Sr8Cu3In4N5 (Immm): theory against experiment

### Volume
| source | value | notes |
|---|---|---|
| r2SCAN+rVV10 | 22.07 Å³/atom | calculated |
| DFT (r2SCAN) | 22.42 Å³/atom | calculated |
| DFT (PBE) | 22.87 Å³/atom | calculated |
| lab | 22.43 Å³/atom | diffraction |

### Density
| source | value | notes |
|---|---|---|
| r2SCAN+rVV10 | 5.35 g/cm³ | calculated |
| DFT (PBE) | 5.16 g/cm³ | calculated |
| DFT (r2SCAN) | 5.26 g/cm³ | calculated |
| lab | 5.26 g/cm³ | orthorhombic, single crystal, calculated from X-ray cell |